{"compound": "Rb2I2BrCl", "space_group": "Cm", "system": "+3.38% shear strain between [001] and [010]", "method": "DFT-PBEsol", "remark": "without LO-TO splitting", "maximum zone-center phonon frequency (no LO-TO splitting) [1/cm]": 186}
{"compound": "InSc2Mg", "space_group": "P4/mmm", "method": "hybrid DFT (HSE06)", "remark": "without LO-TO splitting", "maximum zone-center phonon frequency (no LO-TO splitting) [1/cm]": 270}
{"compound": "GaSnCsF6", "space_group": "P1", "system": "-1.2% uniaxial strain along [001]", "method": "PET-MAD-S 1.6+D3(BJ) (machine-learned potential)", "remark": "doubtful: this method may have relaxed the cell to another structure than the given one; without LO-TO splitting", "maximum zone-center phonon frequency (no LO-TO splitting) [1/cm]": 568}
{"compound": "AgNbHf2", "space_group": "P4/mmm", "method": "PET-MAD-S 1.6 (machine-learned potential)", "remark": "without LO-TO splitting", "maximum zone-center phonon frequency (no LO-TO splitting) [1/cm]": 205}
{"compound": "Ga3BP4", "space_group": "Pmm2", "method": "DFT-PBEsol", "remark": "without LO-TO splitting", "maximum zone-center phonon frequency (no LO-TO splitting) [1/cm]": 657}
{"compound": "WO2", "space_group": "Fm-3m", "system": "+1% biaxial strain in the (001) plane", "method": "DFT (r2SCAN)", "remark": "without LO-TO splitting", "maximum zone-center phonon frequency (no LO-TO splitting) [1/cm]": 586}
{"compound": "Al3InSbAs3", "space_group": "P3m1", "system": "+3% biaxial strain in the (10-10) plane", "method": "DFT (r2SCAN)", "remark": "without LO-TO splitting", "maximum zone-center phonon frequency (no LO-TO splitting) [1/cm]": 352}
{"compound": "Co2YCaGe2", "space_group": "P-3m1", "method": "hybrid DFT (HSE06)", "remark": "without LO-TO splitting", "maximum zone-center phonon frequency (no LO-TO splitting) [1/cm]": 240}
{"compound": "Hf2BiNaO6", "space_group": "Imm2", "system": "+1% uniaxial strain along [001]", "method": "MACE-MPA-0 (machine-learned potential)", "remark": "without LO-TO splitting", "maximum zone-center phonon frequency (no LO-TO splitting) [1/cm]": 754}
{"compound": "ZnGaAlO4", "space_group": "R3m", "method": "DFT (r2SCAN)", "remark": "without LO-TO splitting", "maximum zone-center phonon frequency (no LO-TO splitting) [1/cm]": 751}
{"compound": "LiCs2Sb", "space_group": "F-43m", "method": "DFT-PBEsol", "remark": "without LO-TO splitting", "maximum zone-center phonon frequency (no LO-TO splitting) [1/cm]": 157}
{"compound": "ordered PbS0.5Se0.5", "space_group": "I41/amd", "system": "at 1 GPa", "method": "SevenNet-l3i5 (machine-learned potential)", "remark": "without LO-TO splitting", "maximum zone-center phonon frequency (no LO-TO splitting) [1/cm]": 166}
{"compound": "BaSWO6", "space_group": "P3", "method": "SevenNet-0 (machine-learned potential)", "remark": "doubtful: it relaxed to a cell whose proportions differ from the given one's by over 8%; without LO-TO splitting", "maximum zone-center phonon frequency (no LO-TO splitting) [1/cm]": 908}
{"compound": "GeBiTe3", "space_group": "R-3", "system": "+4.5% uniaxial strain along [1-100]", "method": "DFT (LDA)", "remark": "without LO-TO splitting", "maximum zone-center phonon frequency (no LO-TO splitting) [1/cm]": 285}
{"compound": "ZrSeTe", "space_group": "F-43m", "method": "DFT-PBEsol", "remark": "without LO-TO splitting", "maximum zone-center phonon frequency (no LO-TO splitting) [1/cm]": 231}
{"compound": "GaAlSb2O8", "space_group": "P2", "system": "+0.5% biaxial strain in the (001) plane", "method": "DFT-PBEsol", "remark": "without LO-TO splitting", "maximum zone-center phonon frequency (no LO-TO splitting) [1/cm]": 754}
{"compound": "YMg2As2", "space_group": "P-3m1", "method": "PET-OMat-S (machine-learned potential)", "remark": "without LO-TO splitting", "maximum zone-center phonon frequency (no LO-TO splitting) [1/cm]": 276}
{"compound": "antiperovskite Ca3SnO", "space_group": "Pm-3m", "system": "+0.75% biaxial strain in the (110) plane", "method": "DFT-PBEsol", "remark": "without LO-TO splitting", "maximum zone-center phonon frequency (no LO-TO splitting) [1/cm]": 295}
{"compound": "Al3CoPt2", "space_group": "P4/mmm", "system": "-0.75% uniaxial strain along [110]", "method": "DFT-PBEsol", "remark": "without LO-TO splitting", "maximum zone-center phonon frequency (no LO-TO splitting) [1/cm]": 358}
{"compound": "ZrAg2KCsS4", "space_group": "P2", "method": "DFT-PBEsol", "remark": "without LO-TO splitting", "maximum zone-center phonon frequency (no LO-TO splitting) [1/cm]": 373}
{"compound": "wurtzite CdTe", "space_group": "P63mc", "system": "+0.5% uniaxial strain along [0001]", "method": "sX-LDA", "remark": "without LO-TO splitting", "maximum zone-center phonon frequency (no LO-TO splitting) [1/cm]": 148, "experiment": "unstrained CdTe (F-43m): highest zone-centre phonon 141 cm⁻¹ (Raman scattering)"}
{"compound": "BaTe", "space_group": "P63/mmc", "method": "DFT (r2SCAN)", "remark": "without LO-TO splitting", "maximum zone-center phonon frequency (no LO-TO splitting) [1/cm]": 117}
{"compound": "CdSiBi2", "space_group": "I-42d", "method": "DFT (LDA)", "remark": "without LO-TO splitting", "maximum zone-center phonon frequency (no LO-TO splitting) [1/cm]": 305}
{"compound": "Hg2Cd2SeS3", "space_group": "C2", "method": "PET-MAD-S 1.6 (machine-learned potential)", "remark": "without LO-TO splitting", "maximum zone-center phonon frequency (no LO-TO splitting) [1/cm]": 271}